formula	space group	case	experiment	theory	volume [Å³/atom]
B2 CoAl	-	-	-	LDA	11
SiGe	P-3m1	-	-	LDA	21
CdHgSe2	P-4m2	-	-	MS2	29
α-rhombohedral B	-	at 7.5 GPa	B (R-3m) at ambient pressure: volume 7.32 Å³/atom (diffraction)	PET-MAD-S 1.6 (machine-learned potential)	7
Pt3Au	Pm-3m	-	-	PBEsol	15
Na2Te	Fm-3m	-	volume 32.60 Å³/atom (diffraction)	PBEsol	32
CdSnS2	P-6m2	-	-	r2SCAN	27
InBP2	R3m	-	-	LDA	18
Pt2CuAl	P3m1	-	-	PBEsol	14
rosiaite-type SrSb2O6	-	-	volume 14.35 Å³/atom (294 K, diffraction)	PBE	15
fluorite-type PtGa2	Fm-3m	at 2 GPa	PtGa2 (Fm-3m) at ambient pressure: volume 17.21 Å³/atom (diffraction)	PBE	18
zinc-blende AlP	F-43m	-1.5% biaxial strain in the (001) plane	-	SCAN	20
α-NiS	P63/mmc	-	volume 13.60 Å³/atom (diffraction)	PBEsol	13
InTe	Fm-3m	-	volume 29.22 Å³/atom (diffraction)	PBEsol	29
Al3PAs2	P3m1	-1% biaxial strain in the (10-10) plane	-	PBEsol	22
phi-AgIn2	I4/mcm	+0.5% biaxial strain in the (001) plane	unstrained AgIn2 (I4/mcm): volume 22.17 Å³/atom (diffraction)	PBEsol	22
CsCl-type RuAl	-	-1.5% biaxial strain in the (111) plane	unstrained RuAl (Pm-3m): volume 13.39 Å³/atom (diffraction)	PBEsol	13
O3-NaRhO2	-	-	volume 10.75 Å³/atom (diffraction)	PBEsol	11
CuY	Pm-3m	-	-	PET-OMAD-S (machine-learned potential)	20
NaLiBr2	P4/mmm	-	-	PBEsol	23
alpha-BeO	-	-	volume 6.90 Å³/atom (diffraction)	PBEsol	7
B2 CaTl	-	-	volume 28.47 Å³/atom (diffraction)	PET-OMAD-S (machine-learned potential)	28
cubic Rb2Te	-	-	-	PBEsol	50
hexagonal Ag2O	P-3m1	-	Ag2O (Pn-3m): volume 17.98 Å³/atom (diffraction)	RPBE	16